Formula & Symmetry & Case & Theory & Remark & Result & expt. \\
\hline
Hg2GeTe4 & I-42m & - & DFT (r2SCAN) & - & hole effective mass (harmonic mean over directions) 0.172 m_0; median optical excitation energy 3.175 eV & Hg2GeTe4 (I-4): hole mass 0.21 m_e (polycrystal, 323 K, density-of-states mass from Seebeck and Hall data) \\
Ac2HfN2S2 & I4/mmm & +1.5% uniaxial strain along [001] & hybrid DFT (HSE06) & - & computed lowest direct band-gap energy E_dir 2.029 eV; hole effective mass (harmonic mean over directions) 0.376 m_0; total energy per atom referenced to zero strain 1.890 meV atom⁻¹; uniaxial stress (+ tensile, − compressive) 2.035 GPa & - \\
Co2PtSiGe & Amm2 & at 2 GPa & DFT (PBEsol) & - & a-axis lattice constant 5.093 Å; cell parameter along the b axis 3.447 Å; cell parameter along the c axis 7.795 Å; volumetric mass density 10.04 g/cm3; average nearest-neighbor distance 2.360 Å; shortest Co–neighbor distance in the first coordination shell 2.303 Å & - \\
CdSe & R-3m & lattice fixed to that of CdTe & rev-vdW-DF2 & - & c13 -2.43 GPa; c33 1.74 GPa; c44 1.12 GPa; Poisson's ratio (Hill) 0.175 & unstrained CdSe (P63mc): Poisson's ratio 0.37 \\
Ga2IrTi5 & I4/mmm & - & MACE-MPA-0 (machine-learned potential) & - & c44 56.22 GPa; Poisson's ratio (Hill) 0.352; longitudinal sound speed in the polycrystalline material 4.997 km/s; aggregate shear-wave velocity VS 2.390 km/s; Debye characteristic temperature from elastic data 318.4 K & - \\
CuCe2O4 & I4/mmm & - & DFT (r2SCAN) & - & magnetic moment per atom 0.20 μ_B/atom & - \\
SrZrTeO6 & P312 & at 3 GPa & HLE17 & doubtful & hole effective mass (harmonic mean over directions) 6.055 m_0 & - \\
PtAg9 & Pmmm & - & MGGAC & - & computed Eg 0.00 eV & - \\